DFT results

formula	symmetry	observed	method	volume [Å³ per atom]
HoO₂H	Pmn2₁, no. 31	-	r²SCAN	11.3
BeLiH₃	Cc, no. 9	BeLiH3 (Pnma): volume 6.30 Å³/atom (diffraction)	r²SCAN	8.4